| compound | symmetry | case | method | remark | result | experiment |
|---|---|---|---|---|---|---|
| 3C-SiC:NV⁻ (Ge cap, C back, strain (−2, −2, +1.6)%) | - | - | Our DFT code (r2SCAN) | - | 0–0 transition energy 1.323 eV; Huang-Rhys factor S 1.70; radiative lifetime 30.2 ns | - |
| rock-salt VH(100) | Fm-3m, cubic | - | r²SCAN | - | specific surface energy 1.74 J/m² | - |
| silver magnesium indium telluride (AgMg₂InTe₄) | P2₁/m, monoclinic | - | r²SCAN | - | net spin moment 0.00 Bohr magnetons per atom | - |
| Rh₃In₅Sn₂ intermetallic | Fmmm, orthorhombic | - | r²SCAN | - | formation energy -0.43 eV per atom | - |
| barium nickel carbide (BaNiC) | Pnma, orthorhombic | (100) surface plane | r²SCAN | - | specific surface energy 0.47 J/m² | - |
| GaAs (1 µm, 1e15 cm⁻³ doping) | - | - | PBE bands matched to HSE06, with golden-rule ionisation and PBE phonon scattering in an energy-diffusion equation | - | E-field for a hole avalanche coefficient β_p of 10⁴ cm⁻¹ 0.296 MV/cm | - |
| strontium gallium phosphide (Sr₃GaP₃) | Cmce, orthorhombic | - | r2SCAN+rVV10 | - | average volume per atom 26.4 Å³/atom | volume = 26.57 Å³/atom (200 K, diffraction) |
| sodium rhodium fluoride (Na₃RhF₆) | P2₁/c, monoclinic | - | r²SCAN | - | density 3.80 g/cm^3; energy above the lowest-energy combination of other phases -55 meV atom⁻¹; cohesion energy 3.98 eV per atom | - |
| CaSn₃ intermetallic | Pm-3m, cubic | - | r2SCAN+rVV10 | - | formation energy -0.41 eV per atom | formation enthalpy = -180 kJ/mol, or -0.466 eV per atom (give or take 0.044, at 298 K) |
| PtCd intermetallic | P4/mmm, tetragonal | - | GGA-PBE | - | formation energy -0.32 eV per atom | - |
| CsCl-type PtSc | - | - | r2SCAN+rVV10 | - | net spin moment 0.00 Bohr magnetons per atom | - |
| Ge-on-Ga₃InAs₄ heterojunction with cation-first stacking and a strain of −1% in the Ga₃InAs₄ | - | - | VASP (LAK) | positive if it keeps its carrier in the second material | valence band offset -0.623 eV; conduction band discontinuity 0.255 eV | - |
| calcium cerium bismuth oxide (CaCeBi₂O₆) | P2/m, monoclinic | - | r2SCAN with spin-orbit coupling | - | spin splitting at the top of the valence band with the r2SCAN meta-GGA 0.000 meV; Rashba spin-orbit coupling strength at the top of the valence band in r2SCAN 0.00 eV Å; r²SCAN spin-splitting energy ΔE at the CBM 0.000 meV; Rashba coupling strength α_R at the bottom of the conduction band in r2SCAN 0.00 eV Å; valley splitting at the valence band maximum (r2SCAN) 0.000 meV | - |
| bismuth mercury sulfide (Bi₂HgS₄) | C2/m, monoclinic | - | r²SCAN | - | net spin moment 0.00 Bohr magnetons per atom | - |
| Y₂BrF₅ | P2₁/c, monoclinic | Br-site vacancy | the study of a defect (r2SCAN+rVV10, against HSE06's band edges) | - | defect formation enthalpy at mid-gap E_F under the growth conditions most favourable to the defect 0.34 eV | - |
| palladium gold antimonide (PdAuSb₂) | P-3m1, trigonal | - | r²SCAN | - | net spin moment 0.00 Bohr magnetons per atom | - |